First-principles data

Q: What does LDA give for cubic Cd3ZnS4 [P-43m]?
A: The Voigt-Reuss-Hill Poisson ratio ν_VRH is 0.368, the aggregate compressional wave velocity VP is 4.561 km/s, the speed of sound (shear waves, polycrystal) is 2.085 km/s and the elastic Debye temperature θD is 247.1 K.

Q: What does PBEsol+D3 give for zinc-blende SnC?
A: The Voigt-Reuss-Hill Poisson ratio ν_VRH is 0.237, the calculated Vickers hardness (empirical relation) is 13.55 GPa, the aggregate compressional wave velocity VP is 6.138 km/s, the speed of sound (shear waves, polycrystal) is 3.604 km/s and the elastic Debye temperature θD is 474.9 K.

Q: What does LDA give for cubic Co3N4 [Fd-3m]?
A: The Voigt-Reuss-Hill Poisson ratio ν_VRH is 0.397, the aggregate compressional wave velocity VP is 8.057 km/s, the speed of sound (shear waves, polycrystal) is 3.328 km/s and the elastic Debye temperature θD is 551.6 K.

Task: estimate the LDA result for cubic Sc3InN4 [Pm-3m].
Answer: Voigt-Reuss-Hill Poisson ratio ν_VRH 0.224, aggregate compressional wave velocity VP 8.598 km/s, speed of sound (shear waves, polycrystal) 5.127 km/s and elastic Debye temperature θD 753.1 K

Q: What does PBE+D3(BJ) give for B4PN3 [P-43m]?
A: The Voigt-Reuss-Hill Poisson ratio ν_VRH is 0.134, the calculated Vickers hardness (empirical relation) is 41.10 GPa, the aggregate compressional wave velocity VP is 13.94 km/s, the speed of sound (shear waves, polycrystal) is 9.063 km/s and the elastic Debye temperature θD is 1527 K.

Q: What does PBE+U give for cubic SnZrO3 [Pm-3m]?
A: The Voigt-Reuss-Hill Poisson ratio ν_VRH is 0.298, the aggregate compressional wave velocity VP is 6.580 km/s, the speed of sound (shear waves, polycrystal) is 3.528 km/s and the elastic Debye temperature θD is 480.7 K.

Q: What does GGA-PBEsol give for YAg3B [Pm-3m]?
A: The Voigt-Reuss-Hill Poisson ratio ν_VRH is 0.365, the aggregate compressional wave velocity VP is 4.417 km/s, the speed of sound (shear waves, polycrystal) is 2.037 km/s and the elastic Debye temperature θD is 264.3 K.

Q: What does r²SCAN give for cubic Li6MnCl8 [Fm-3m]?
A: The Voigt-Reuss-Hill Poisson ratio ν_VRH is 0.232, the aggregate compressional wave velocity VP is 5.030 km/s, the speed of sound (shear waves, polycrystal) is 2.971 km/s and the elastic Debye temperature θD is 372.2 K.

Q: What does GGA-PBEsol give for cubic Ca2Sn?
A: The Voigt-Reuss-Hill Poisson ratio ν_VRH is 0.232, the aggregate compressional wave velocity VP is 4.424 km/s, the speed of sound (shear waves, polycrystal) is 2.613 km/s and the elastic Debye temperature θD is 264.1 K.

Task: estimate the GGA-PBE result for cubic perovskite CaMoO3.
Answer: Voigt-Reuss-Hill Poisson ratio ν_VRH 0.347, aggregate compressional wave velocity VP 7.403 km/s, speed of sound (shear waves, polycrystal) 3.584 km/s and elastic Debye temperature θD 519.0 K

Task: estimate the LDA result for rock-salt InN [Fm-3m].
Answer: Voigt-Reuss-Hill Poisson ratio ν_VRH 0.263, aggregate compressional wave velocity VP 6.233 km/s, speed of sound (shear waves, polycrystal) 3.535 km/s and elastic Debye temperature θD 507.5 K
Experimentally, InN (P63mc) has a Debye temperature of 660 K (298 K).

Task: estimate the GGA-PBE result for cubic FeSe [Fm-3m] (remark: not the ground state).
Answer: Voigt-Reuss-Hill Poisson ratio ν_VRH 0.247, aggregate compressional wave velocity VP 4.252 km/s, speed of sound (shear waves, polycrystal) 2.465 km/s and elastic Debye temperature θD 316.0 K
Measurements on FeSe (P4/nmm) find a Debye temperature of 223 K (in the orthorhombic phase below about 90 K, from the low-temperature heat capacity, on a single crystal).

Q: What does GGA-PBEsol give for cubic TaGe [Fm-3m] (at the lattice parameters of HfGe)?
A: The Voigt-Reuss-Hill Poisson ratio ν_VRH is 0.290, the aggregate compressional wave velocity VP is 3.999 km/s, the speed of sound (shear waves, polycrystal) is 2.173 km/s and the elastic Debye temperature θD is 268.4 K.

Task: estimate the GGA-PBE result for C15 ScAl2 [Fd-3m].
Answer: Voigt-Reuss-Hill Poisson ratio ν_VRH 0.190, aggregate compressional wave velocity VP 7.744 km/s, speed of sound (shear waves, polycrystal) 4.793 km/s and elastic Debye temperature θD 598.2 K

Q: What does LDA give for vacancy-ordered double perovskite Cs2SnCl6?
A: The Voigt-Reuss-Hill Poisson ratio ν_VRH is 0.282, the aggregate compressional wave velocity VP is 2.971 km/s, the speed of sound (shear waves, polycrystal) is 1.637 km/s and the elastic Debye temperature θD is 179.8 K.

Task: estimate the optB86b-vdW result for 3C-SiC.
Answer: Voigt-Reuss-Hill Poisson ratio ν_VRH 0.165, calculated Vickers hardness (empirical relation) 28.00 GPa, aggregate compressional wave velocity VP 12.05 km/s, speed of sound (shear waves, polycrystal) 7.632 km/s and elastic Debye temperature θD 1143 K
When it is measured, the Poisson's ratio is 0.16 (β, cubic, polycrystal, CVD material), the Knoop hardness is 2670 kgf/mm² (beta (3C), 293 K, 100 g load, polished, parallel to (100)), the longitudinal speed of sound is 11.2 km/s (cubic) and the Debye temperature is 1200 K (3C). When SiC (phase not stated) is measured, the transverse speed of sound is 7.3 km/s.

Task: estimate the optB88-vdW result for PbSe [Fm-3m] (on the lattice of PbS).
Answer: Voigt-Reuss-Hill Poisson ratio ν_VRH 0.308, aggregate compressional wave velocity VP 3.742 km/s, speed of sound (shear waves, polycrystal) 1.969 km/s and elastic Debye temperature θD 217.5 K
Experimentally, unstrained PbSe (Fm-3m) has a Poisson's ratio of 0.29 (300 K, ultrasonic pulse-echo) and a transverse speed of sound of 1750 m/s, or 1.75 km/s (300 K, ultrasonic pulse-echo). Experimentally, unstrained PbSe (NaCl type, Fm-3m) has a longitudinal speed of sound of 3220 m/s, or 3.22 km/s. Experimentally, unstrained PbSe (cubic, Fm-3m) has a Debye temperature of 138 K (single crystal).

Task: estimate the PBEsol+D3 result for cubic RbCdCl3 [Pm-3m].
Answer: Voigt-Reuss-Hill Poisson ratio ν_VRH 0.305, aggregate compressional wave velocity VP 4.335 km/s, speed of sound (shear waves, polycrystal) 2.295 km/s and elastic Debye temperature θD 253.7 K

Task: estimate the AM05 result for cubic CsLiMoO4.
Answer: Voigt-Reuss-Hill Poisson ratio ν_VRH 0.387, aggregate compressional wave velocity VP 3.796 km/s, speed of sound (shear waves, polycrystal) 1.630 km/s and elastic Debye temperature θD 197.4 K

Task: estimate the PBE+SOC result for cubic TiPtSi [F-43m] (at the lattice parameters of TiNiSi).
Answer: Voigt-Reuss-Hill Poisson ratio ν_VRH 0.381, aggregate compressional wave velocity VP 6.506 km/s, speed of sound (shear waves, polycrystal) 2.855 km/s and elastic Debye temperature θD 394.0 K

Task: estimate the r²SCAN result for cubic perovskite BaZrO3.
Answer: Voigt-Reuss-Hill Poisson ratio ν_VRH 0.244, aggregate compressional wave velocity VP 6.945 km/s, speed of sound (shear waves, polycrystal) 4.041 km/s and elastic Debye temperature θD 542.6 K
As measured, it has a Poisson's ratio of 0.237 (polycrystal, 96% dense, 298 K) and a Debye temperature of 544 K (from elastic constants, ultrasonic pulse echo).

Q: What does GGA-PBEsol give for TiSiO4 [F-43m] (on the lattice of ZrSiO4)?
A: The Voigt-Reuss-Hill Poisson ratio ν_VRH is 0.286, the aggregate compressional wave velocity VP is 8.146 km/s, the speed of sound (shear waves, polycrystal) is 4.456 km/s and the elastic Debye temperature θD is 517.5 K.

Task: estimate the GGA-PBEsol result for cubic Ca6BiSiN2 [Fm-3m].
Answer: Voigt-Reuss-Hill Poisson ratio ν_VRH 0.196, aggregate compressional wave velocity VP 5.667 km/s, speed of sound (shear waves, polycrystal) 3.486 km/s and elastic Debye temperature θD 408.7 K

Q: What does GGA-PBEsol give for cubic Ba2ZrNbO6 [Fm-3m]?
A: The Voigt-Reuss-Hill Poisson ratio ν_VRH is 0.270, the aggregate compressional wave velocity VP is 6.787 km/s, the speed of sound (shear waves, polycrystal) is 3.812 km/s and the elastic Debye temperature θD is 522.2 K.

Q: What does GGA-PBE give for perovskite Sc3AlN?
A: The Voigt-Reuss-Hill Poisson ratio ν_VRH is 0.188, the aggregate compressional wave velocity VP is 8.136 km/s, the speed of sound (shear waves, polycrystal) is 5.043 km/s and the elastic Debye temperature θD is 640.5 K.

Q: What does r²SCAN give for Ba2YTaO6 [Fm-3m]?
A: The Voigt-Reuss-Hill Poisson ratio ν_VRH is 0.257, the aggregate compressional wave velocity VP is 6.181 km/s, the speed of sound (shear waves, polycrystal) is 3.534 km/s and the elastic Debye temperature θD is 472.4 K.

Q: What does r²SCAN give for PbSnO3 [Pm-3m] (at 20 GPa)?
A: The Voigt-Reuss-Hill Poisson ratio ν_VRH is 0.300, the aggregate compressional wave velocity VP is 6.445 km/s, the speed of sound (shear waves, polycrystal) is 3.443 km/s and the elastic Debye temperature θD is 495.8 K.

Q: What does GGA-PBE give for cubic HfOS [P213]?
A: The Voigt-Reuss-Hill Poisson ratio ν_VRH is 0.321, the aggregate compressional wave velocity VP is 5.218 km/s, the speed of sound (shear waves, polycrystal) is 2.678 km/s and the elastic Debye temperature θD is 358.4 K.

Task: estimate the GGA-PBEsol result for Ba2PbTiO6 [Fm-3m].
Answer: Voigt-Reuss-Hill Poisson ratio ν_VRH 0.254, aggregate compressional wave velocity VP 5.956 km/s, speed of sound (shear waves, polycrystal) 3.421 km/s and elastic Debye temperature θD 468.5 K

Task: estimate the GGA-PBE result for B2 AlRh [Pm-3m] (on the lattice of MnRh).
Answer: Voigt-Reuss-Hill Poisson ratio ν_VRH 0.294, aggregate compressional wave velocity VP 5.986 km/s, speed of sound (shear waves, polycrystal) 3.233 km/s and elastic Debye temperature θD 446.2 K

Q: What does GGA-PBE give for MgSnO3 [Pm-3m]?
A: The Voigt-Reuss-Hill Poisson ratio ν_VRH is 0.304, the aggregate compressional wave velocity VP is 7.118 km/s, the speed of sound (shear waves, polycrystal) is 3.777 km/s and the elastic Debye temperature θD is 533.9 K.

Task: estimate the GGA-PBE result for cubic Sc3PbC [Pm-3m].
Answer: Voigt-Reuss-Hill Poisson ratio ν_VRH 0.187, aggregate compressional wave velocity VP 5.684 km/s, speed of sound (shear waves, polycrystal) 3.528 km/s and elastic Debye temperature θD 434.6 K